- Sn5Si3 (P3m1), biaxial ε_∥ = -1.5%, (0001) plane: GFN1-xTB (tight binding) volume per atom 28.6 Å³ per atom
- GaAlAsBi (I2_12_12_1), biaxial ε_∥ = +2%, (001) plane: LDA volume per atom 26.6 Å³ per atom
- SnSi4 (Cm): SevenNet-0 (machine-learned potential) volume per atom 22.7 Å³ per atom
- hexagonal CdS: PBEsol+D3(BJ) volume per atom 24.1 Å³ per atom; vs measured: volume 25.12 Å³/atom (diffraction)
- CoAg (R-3m), at 6 GPa: EAM (force field) volume per atom 13.8 Å³ per atom
- NbReSi (P-62m): GGA-PBE volume per atom 15.0 Å³ per atom
- 15R-ZnS (R3m): LDA volume per atom 18.7 Å³ per atom; vs measured: volume 19.85 Å³/atom (15-layer polytype, diffraction)
- wurtzite BeTe, biaxial ε_∥ = +0.75%, (0001) plane: RPBE volume per atom 23.6 Å³ per atom
- Na3AlP2 (C2/c), biaxial ε_∥ = -3%, (001) plane: GGA-PBEsol (remark: doubtful: it relaxed to a cell whose proportions differ from the given one's by over 8%) volume per atom 21.3 Å³ per atom; vs measured: unstrained Na3AlP2 (Ibam): volume 22.63 Å³/atom (diffraction)
- RbScHf2O6 (Amm2), P = 2.5 GPa: GGA-PBE volume per atom 13.9 Å³ per atom
- ScVGe2O7 (Cmme): PBE+U volume per atom 10.9 Å³ per atom
- Ge3SnS2Te2 (P4/mmm): GGA-PBEsol volume per atom 24.2 Å³ per atom
- Ta2O5 (Cmmm), biaxial ε_∥ = -1%, (100) plane: GGA-PBEsol volume per atom 13.7 Å³ per atom; vs measured: unstrained Ta2O5 (Pmmm): volume 12.73 Å³/atom (diffraction)
- PbGeSi14 (P-42m): GGA-PBE volume per atom 21.6 Å³ per atom
- Si6C5Ge (Cm): CHGNet 0.3.0 (machine-learned potential) volume per atom 11.9 Å³ per atom
- Ni4InGe (P-6m2): GGA-PBEsol volume per atom 12.4 Å³ per atom
- Ni2GeSi (Pmn21): GGA-PBE volume per atom 13.0 Å³ per atom
- PdNiGeSi (Pm), +0.8% uniaxial strain along [100]: r²SCAN volume per atom 14.0 Å³ per atom
- InGa2SbBi2 (P3m1), biaxial ε_∥ = +1.5%, (0001) plane: GGA-PBEsol volume per atom 33.4 Å³ per atom
- CdSbSnCl (Pmmn): PET-OMAD-S (machine-learned potential) volume per atom 26.0 Å³ per atom
- GaSb (I-4m2), -1.5% uniaxial strain along [110]: GGA-PBEsol volume per atom 22.6 Å³ per atom
- GaAs (P6_3/mmc): GFN1-xTB (tight binding) volume per atom 19.8 Å³ per atom; vs measured: GaAs (F-43m): volume 22.59 Å³/atom (diffraction)
- Sm2NiC4 (Ibam): GGA-PBE volume per atom 13.9 Å³ per atom
- CdZnSeTe (P3m1), biaxial ε_∥ = -1.5%, (10-10) plane: Stillinger-Weber (force field) volume per atom 27.6 Å³ per atom